Calculated properties

Compound & Space group & Case & Functional & Remark & Result & experimental value \\
\hline
ordered In0.5Ga0.25Al0.25Sb & P3m1 & - & MACE-MPA-0 (machine-learned potential) & - & Hill shear modulus 20.85 GPa; E_VRH 54.09 GPa; C11 73.11 GPa; C12 34.98 GPa; C13 24.62 GPa; C33 85.57 GPa & - \\
Fe4CoMnNi2 & P4/mmm & - & MACE-MPA-0 (machine-learned potential) & - & C11 293.5 GPa; C12 27.01 GPa; C13 143.0 GPa; C33 171.5 GPa; C44 129.4 GPa & - \\
FeCoSi4 & R-3m & at 5 GPa & PET-OMat-S (machine-learned potential) & - & cell volume per atom 13 A^3/atom & - \\
HfMoV2S8 & P2/m & - & DFT (LDA) & - & density ρ 5.215 g/cc; average distance from each atom to its closest neighbor 2.319 Å; cell parameter a 5.988 Å; unit cell dimension b 3.216 Å; c-axis lattice parameter 10.46 Å; β angle of the conventional unit cell 90.14 degrees & - \\
antimony(III) telluride & R-3m & - & rev-vdW-DF2 & - & cell volume per atom 33 A^3/atom & volume = 31.97 Å³/atom (302 K, diffraction) \\
MoP & P-6m2 & at 2.5 GPa & DFT-PBEsol & - & lowest optical-branch frequency at the BZ center (negative for an imaginary mode) 417.3 cm-1 & - \\
HfZr3C3N & R3m & +1.6% biaxial strain in the (0001) plane & DFT-PBEsol & - & D(E) averaged from about 0.2 eV below to about 0.2 eV above EF 0.163 states/eV per atom; elastic strain energy 10.13 meV per atom; avg. in-plane stress (+ = tension) 8.211 GPa & - \\
ZrSnS4 & P-4m2 & at 4 GPa & DFT-PBE & doubtful & D(E) averaged from about 0.2 eV below to about 0.2 eV above EF 0.093 states/eV per atom & - \\